Computed values

Formula; Symmetry; Case; Functional; Remark; Result; experiment
Hf2Ti2VN5; I4/mmm; -; MACE-MPA-0 (machine-learned potential); -; "shear modulus (Hill average) 118.5 GPa; Young's modulus (Hill average) 306.1 GPa; elastic constant C11 434.6 GPa; elastic constant C12 193.0 GPa; elastic constant C13 144.4 GPa; elastic constant C33 383.6 GPa"; -
iron cobalt boride FeCoB; No. 46; (001) biaxial strain, ε = -2%; DFT-PBE; -; volume 8.7 Å³/atom; -
Ge2Sc2Te5; No. 164; under uniaxial strain of +1.5% in the [0001] direction; rev-vdW-DF2; -; "energy relative to the unstrained cell 0.793 meV/atom; uniaxial stress, positive in tension 0.617 GPa"; -
ordered CdS0.5Se0.5; No. 8; -; DFT (r2SCAN); -; volume 27.2 Å³/atom; -
PbGe5C2; No. 156; P = 4 GPa; GFN1-xTB (tight binding); -; density of states within about 0.2 eV of the Fermi level 0.178 states/eV per atom; -
InS (indium monosulfide); -; two-dimensional crystal; DFT-PBE; -; "lattice constant a 3.908 Å; mean distance to the nearest neighbour 2.546 Å; height between the outermost atoms 5.180 Å; shortest distance from S to its first shell of neighbours 2.546 Å; longest distance from S to its first shell of neighbours 2.546 Å"; -
In3AlN4; Pm; -2.25% uniaxial strain along [010]; GFN1-xTB (tight binding); -; "energy relative to the unstrained cell 2.571 meV/atom; uniaxial stress, positive in tension -2.138 GPa"; -
zinc-blende ZnO; -; (110) biaxial strain, ε = -3%; Tersoff (force field); -; "energy relative to the unstrained cell 4.939 meV/atom; mean in-plane stress, positive in tension -1.698 GPa"; -
Hg5SeTe4; Imm2; -; DFT-PBEsol; -; volume 33.4 Å³/atom; -
Ga4As3Bi; Pmm2; at 2 GPa; DFT-PBEsol; -; density of states within about 0.2 eV of the Fermi level 0.017 states/eV per atom; -
ScAlO3 (scandium aluminate); No. 74; -; DFT (r2SCAN); -; "density 4.197 g/cm³; mean distance to the nearest neighbour 1.914 Å; lattice constant a 5.120 Å; lattice constant b 7.393 Å; lattice constant c 5.015 Å; mean distance from the Sc site to its 5 nearest neighbours 2.134 Å"; ScAlO3 (perovskite, Pnma): density = 4.28 g/cm³
M'-type yttrium tantalate; -; -; DFT-PBEsol; -; volume 12.1 Å³/atom; volume = 12.21 Å³/atom (diffraction)
molybdenum vanadium sulfide MoVS4; No. 187; under biaxial strain of -3.6% in the (0001) plane, other dimensions fixed; optB88-vdW; -; "density of states within about 0.2 eV of the Fermi level 0.421 states/eV per atom; spin polarisation near the Fermi level -13.52 %; largest spin moment on one atom 0.384 μB"; -
cuprite-type silver oxide; -; -; DFT (LDA); without LO-TO splitting; highest zone-center phonon frequency 604 cm-1; highest zone-centre phonon = 540 cm⁻¹ (powder, 300 K, far-infrared absorption)
CdIn2S4 (cadmium indium sulfide); No. 227; lattice fixed to that of MgIn2S4; DFT-PBEsol; -; "mean distance to the nearest neighbour 2.523 Å; mean distance from the Cd site to its 4 nearest neighbours 2.494 Å"; -
NiAs-type chromium antimonide; -; -; DFT-PBEsol; -; "density of states within about 0.2 eV of the Fermi level 0.583 states/eV per atom; mean Fermi velocity 4.493 10⁵ m/s; spin polarisation near the Fermi level 22.54 %; largest spin moment on one atom 2.635 μB"; ordered moment = 2.7 μB (for Cr, 298 K, neutron diffraction)